cubic Cr$_2$ZnO$_4$ [No. 227] | revPBE+D3 | stiffness matrix element C33 247 GPa | stiffness matrix element C44 72.0 GPa | stiffness matrix element C66 72.0 GPa
monoclinic Cu$_2$O$_5$S [No. 12] | B3LYP | computed minimum direct energy gap 3.37 eV
rocksalt LiBr [No. 225] | SCAN | cell volume per atom 20.4 Å³ per atom [experiment: volume = 20.81 Å³/atom (diffraction)]
hexagonal NiS | PBE+U | compression modulus 93 GPa [experiment: bulk modulus = 156 GPa (NiAs type, isothermal, powder XRD)]
L12 Rh$_3$Ta [No. 221] | BLYP | magnetic moment per atom 0.00 μ_B/atom
brucite MgO$_2$H$_2$ | PBE+D3 | unit-cell edge length a 3.159 Å | cell length c 4.609 Å [experiment: a = 3.147, c = 4.769 Å (brucite, 299 K, X-ray diffraction)]
alpha-Zr [P63/mmc] | rVV10 | compression modulus 96 GPa [experiment: bulk modulus = 89.8 GPa (hcp, polycrystal, 298 K)]
orthorhombic CuCa$_2$O$_3$ [No. 71] | BLYP | compression modulus 105 GPa
tetragonal NbTbBa$_2$O$_6$ [No. 87] | r²SCAN (remark: of the electrons alone, at long wavelengths) | birefringence magnitude 0.00947
cubic Ru$_4$PrP$_{12}$ [No. 204] | BEEF-vdW | cell volume per atom 15.7 Å³ per atom
A-type Pr2O3 [P-3m1] | vdW-DF3-opt2 | cell volume per atom 15.8 Å³ per atom [experiment: Pr2O3 (P321): volume = 15.40 Å³/atom (diffraction)]
beta-PbO$_2$ | RPBE | formation energy -0.65 eV/atom [experiment: formation enthalpy = -277 kJ/mol, or -0.957 eV/atom (rutile, 298 K)]
rocksalt ScN | BLYP | cell volume per atom 11.8 Å³ per atom [experiment: volume = 11.46 Å³/atom (diffraction)]
SmNbO4 [C2/c] | PBE+D3 | formation energy -3.18 eV/atom
orthorhombic InLiS$_2$, on the r2SCAN structure | evGW0 | computed minimum direct energy gap 4.10 eV [experiment: band gap = 3.57 eV (orthorhombic)]
orthorhombic Cu$_3$PS$_4$ [No. 31] | revPBE | formation energy -0.22 eV/atom